Calculated properties

When TaNbO3F3 in R3m is calculated with GGA-PBEsol, the average volume per atom is 15.5 Å³/atom.
We ran r²SCAN on Ca2AgO3 in Immm and found that its average volume per atom is 13.7 Å³/atom.
We ran r2SCAN+rVV10 on tetradymite-type Sb2Te2Se in R-3m and found that its average volume per atom is 31.1 Å³/atom. Experimentally, it has a volume of 30.32 Å³/atom (302 K, diffraction).
We ran HSE on Th₃GeO₈ in P4/nbm and found that its average volume per atom is 13.6 Å³/atom.
We ran r²SCAN on Ni3CdZn2Al12 in I4/mcm and found that its average volume per atom is 15.5 Å³/atom.
When MnCoRhGa in F-43m is calculated with r²SCAN, the average volume per atom is 13.0 Å³/atom.
We ran r²SCAN on Au₃Hg in P6₃/mmc and found that its average volume per atom is 18.4 Å³/atom.
When Li2MgB4 in R-3m is calculated with r²SCAN, the average volume per atom is 11.0 Å³/atom.
We ran r²SCAN on LiSc₂O₃ in Immm and found that its average volume per atom is 10.3 Å³/atom.
When CsPrCdS3 in Cmcm is calculated with r2SCAN+rVV10, the average volume per atom is 30.0 Å³/atom.
We ran r²SCAN on NaCa₂C₆S₂ in P3m1 and found that its average volume per atom is 15.4 Å³/atom.
When Rb₂FeGeO₄ in I4̄ is calculated with r2SCAN+U, the average volume per atom is 16.5 Å³/atom.
We ran r²SCAN on half-Heusler NbIrSn and found that its average volume per atom is 19.9 Å³/atom.
We ran r2SCAN+U on ZnNi3F8 in R-3 and found that its average volume per atom is 10.2 Å³/atom.
We ran r²SCAN on KMo3Te3 in P63/m and found that its average volume per atom is 27.4 Å³/atom.
We ran r2SCAN+rVV10 on LiZr₂Rh₂CuPbSn in R3m and found that its average volume per atom is 16.9 Å³/atom.
We ran r2SCANh on LaNb₇O₁₉ in P321 and found that its average volume per atom is 12.5 Å³/atom. In experiments on it, the volume is 12.58 Å³/atom (diffraction).
When ScSbSe₃ in Pnma is calculated with HSE, the average volume per atom is 27.2 Å³/atom.
We ran GGA-PBEsol on BeAlCrSe₄ in Imma and found that its average volume per atom is 18.8 Å³/atom.
When Ce3N4 in I-43d is calculated with HSE, the average volume per atom is 14.2 Å³/atom.
When K₂SnSi₃O₉·H₂O in P2₁/c is calculated with r²SCAN, the average volume per atom is 13.4 Å³/atom.
When MgAl₂SiN₄ in P2₁ is calculated with r²SCAN, the average volume per atom is 10.5 Å³/atom.
When Ru4BeSi2 in Pnma is calculated with r²SCAN, the average volume per atom is 12.2 Å³/atom.
When BeSiSe₃ in Cmc2₁ (non-spin-polarized) is calculated with r2SCAN+rVV10, the average volume per atom is 22.0 Å³/atom.